Calculations on TlAuCl$_2$ [No. 205] (spin polarization neglected) with r2SCAN yield a calculated bandgap of 3.58 eV.
Calculations on CsKNaSb [No. 160] with BEEF-vdW yield a calculated bandgap of 0.53 eV.
With HSE06, we obtain for Sr2SnS4 [Ama2] a calculated bandgap of 3.59 eV.
With r2SCAN+U, we obtain for CsFe(SeO$_4$)$_2$ [No. 12] a calculated bandgap of 2.61 eV.
With r2SCAN, we obtain for CoGa2Te4 [I-4] a calculated bandgap of 0.87 eV.
With HSE06, we obtain for NaRhS$_2$ [No. 166] a calculated bandgap of 2.10 eV.
With HSE06, we obtain for Na$_2$ZnO$_2$ [No. 14] a calculated bandgap of 3.12 eV.
As measured, AgBiI4 (rudorffite, hexagonal setting, R-3m) has a band gap of 1.72 eV (powder, UV-vis diffuse reflectance). With HSE06, we obtain for silver bismuth tetraiodide [No. 10] a calculated bandgap of 2.10 eV.
With HSE06, we obtain for PdNa2I4 [P4/mmm] a calculated bandgap of 1.25 eV.
With HSE06, we obtain for KSiF$_5$·H$_2$O [No. 67] a calculated bandgap of 9.22 eV.
Calculations on Li$_2$BeGeO$_4$ [No. 20] with HSE06 yield a calculated bandgap of 6.38 eV.
Calculations on ThCa2I6 [P2/m] with r2SCAN+rVV10 yield a calculated bandgap of 0.00 eV.
When Li3Bi (Fm-3m) is measured, the band gap is 0.7 eV (thermal gap). With HSE06, we obtain for lithium bismuthide [No. 176] a calculated bandgap of 0.48 eV.
Calculations on Li2MoO4 [C2/c] with HSE06 yield a calculated bandgap of 5.87 eV.
Calculations on CrVO4-type titanium(III) phosphate with HSE06 yield a calculated bandgap of 3.25 eV.
Experimentally, BaGa2GeS6 (alloy, R3) has a band gap of 3.23 eV. Calculations on BGGS [No. 1] with HSE06 yield a calculated bandgap of 3.76 eV.
With r2SCAN, we obtain for full-Heusler Ru$_2$TiAl a calculated bandgap of 0.00 eV.
Calculations on ZnLi2B2O5 [P1] with HSE06 yield a calculated bandgap of 6.04 eV.
Calculations on half-Heusler ThRhSb with HSE06 yield a calculated bandgap of 1.18 eV.
With r2SCAN, we obtain for HSiBO3 [R3] a calculated bandgap of 7.40 eV.
Calculations on Au$_2$SiS$_4$ [No. 12] (start: r²SCAN) with GW (G0W0 from r2SCAN) yield a calculated bandgap of 1.73 eV.
With LAK, we obtain for Zn4KP3 [R-3m] a calculated bandgap of 1.05 eV.
Calculations on LiCaF$_3$ [No. 161] with HSE06 yield a calculated bandgap of 9.57 eV.
Experimentally, GeSe0.5S0.5 (alloy, Pnma) has a band gap of 1.28 eV (optical absorption). With HSE06, we obtain for ordered GeSe$_{0.5}$S$_{0.5}$ [No. 160] a calculated bandgap of 0.47 eV.
With HSE06, we obtain for BeMoN$_2$ [No. 160] a calculated bandgap of 1.75 eV.
With HSE06, we obtain for SrHfS$_4$ [No. 131] a calculated bandgap of 0.98 eV.
With an optimally tuned hybrid with spin-orbit coupling, we obtain for SrLuScO4 [Cmc21] a calculated bandgap of 5.35 eV.
With HSEsol, we obtain for Cs2LiNbS4 [P-1] a calculated bandgap of 3.42 eV.
Calculations on K$_2$NaGaP$_2$ [No. 72] with DD-r2SCANH with spin-orbit coupling yield a calculated bandgap of 2.66 eV.
Calculations on gold(III) phosphate [No. 15] with HSE06 yield a calculated bandgap of 3.62 eV.
With r2SCAN+U+rVV10, we obtain for LiNiBr$_3$ [No. 161] a calculated bandgap of 2.41 eV.
Calculations on MgZn$_3$TeS$_3$ [No. 8] with HSE06 yield a calculated bandgap of 2.89 eV.